First-principles data

1. ZrSnSe3Te (space group P3m1): rVV10 cell volume per atom 28.3 Å³/atom
2. TiNiAs (space group P6$_{3}$/mmc, no. 194): HSE06 cell volume per atom 13.5 Å³/atom
3. MgHfN$_{2}$ (space group P3m1, no. 156): SevenNet-0 (machine-learned potential) cell volume per atom 12.5 Å³/atom
4. Mg$_{3}$Ta$_{2}$NbPt$_{6}$ (space group Cmmm, no. 65): HSE06 cell volume per atom 15.7 Å³/atom
5. Ta2W2CN3 (space group Pm): MACE-MPA-0 (machine-learned potential) cell volume per atom 10.6 Å³/atom
6. rock salt hafnium mononitride, ε_[111] = +0.8%, uniaxial: r2SCAN cell volume per atom 11.6 Å³/atom; vs expt.: unstrained HfN (Fm-3m): volume = 11.53 Å³/atom (diffraction)
7. BaAu$_{2}$Ga (space group R$\bar{3}$m, no. 166): r2SCAN cell volume per atom 25.7 Å³/atom
8. MoRh (space group P4/mmm, no. 123): r2SCAN cell volume per atom 14.5 Å³/atom
9. Y2S3 (space group P-3m1): PBEsol cell volume per atom 22.6 Å³/atom; vs expt.: Y2S3 (P21/m): volume = 23.57 Å³/atom (293 K, diffraction)
10. Cd$_{2}$ZnF$_{6}$ (space group P$\bar{3}$m1, no. 164): PBEsol cell volume per atom 11.5 Å³/atom
11. Ag$_{2}$ZnAsS$_{4}$ (space group I$\bar{4}$2m, no. 121): PET-OMAD-S (machine-learned potential) cell volume per atom 21.5 Å³/atom
12. L10 AgPd, 1/1 superlattice: EAM (force field) cell volume per atom 15.7 Å³/atom
13. Ti2CoIr3 (space group R-3m): SevenNet-0 (machine-learned potential) cell volume per atom 14.8 Å³/atom
14. BaLaTe$_{2}$ (space group R$\bar{3}$m, no. 166), +2% biaxial strain parallel to (0001): r²SCAN+D3(BJ) cell volume per atom 38.3 Å³/atom
15. ordered AlP$_{0.75}$As$_{0.25}$ (space group P3m1, no. 156): rSCAN cell volume per atom 21.1 Å³/atom
16. Sc$_{3}$TiIn$_{4}$ (space group I4/mmm, no. 139): HSE06 cell volume per atom 21.6 Å³/atom
17. CaMnSi$_{2}$O$_{6}$ (space group R$\bar{3}$, no. 148), ε_[11$\bar{2}$0] = -1%, uniaxial: r2SCAN cell volume per atom 12.6 Å³/atom; vs expt.: unstrained CaMnSi2O6 (C2/c): volume = 11.65 Å³/atom (diffraction)
18. Ca3SeO6 (space group R-3): MACE-MPA-0+D3(BJ) (machine-learned potential) cell volume per atom 12.4 Å³/atom
19. Mn$_{4}$Pd$_{3}$Fe (space group P4/mmm, no. 123): HSE06 cell volume per atom 15.4 Å³/atom
20. RuAlO$_{4}$ (space group P2$_{1}$/c, no. 14): PBEsol cell volume per atom 9.7 Å³/atom
21. SrLa$_{2}$ZnO$_{5}$ (space group I4/mcm, no. 140): r2SCAN cell volume per atom 14.8 Å³/atom
22. lead dichloride (space group P2$_{1}$/m, no. 11), +1.5% biaxial strain parallel to (100): SevenNet-l3i5 (machine-learned potential) cell volume per atom 31.3 Å³/atom; vs expt.: unstrained PbCl2 (Pnma): volume = 25.91 Å³/atom (diffraction)
23. L21 FeCo$_{2}$Ga: SCAN+rVV10 cell volume per atom 11.2 Å³/atom; vs expt.: volume = 11.80 Å³/atom (diffraction)
24. c-zirconium(IV) nitride (space group I$\bar{4}$3d, no. 220): r2SCAN cell volume per atom 11.1 Å³/atom; vs expt.: volume = 10.94 Å³/atom (diffraction)
25. ordered In$_{0.5}$Ga$_{0.5}$P (space group P3m1, no. 156), at 0.5 GPa: GFN1-xTB (tight binding) cell volume per atom 23.9 Å³/atom
26. PSI (space group C2/m, no. 12): r²SCAN+D3(BJ) cell volume per atom 26.0 Å³/atom
27. AgHSe (space group Aem2, no. 39): rVV10 cell volume per atom 20.7 Å³/atom
28. ZnN$_{6}$ (space group P2$_{1}$/c, no. 14), -1% biaxial strain parallel to (001): r²SCAN+D3(BJ)-ATM cell volume per atom 13.4 Å³/atom
29. LiMgLaPd$_{2}$ (space group F222, no. 22): PET-MAD-S 1.6 (machine-learned potential) cell volume per atom 20.4 Å³/atom
30. ordered Al$_{0.5}$In$_{0.25}$Ga$_{0.25}$Te$_{0.5}$Se$_{0.25}$S$_{0.25}$ (space group Cm, no. 8): r²SCAN+D3(BJ) cell volume per atom 28.9 Å³/atom
31. LaAl4AgS8 (space group R3m): PBEsol cell volume per atom 20.0 Å³/atom
32. VCo$_{3}$Al$_{2}$ (space group P4/mmm, no. 123): PBEsol cell volume per atom 11.4 Å³/atom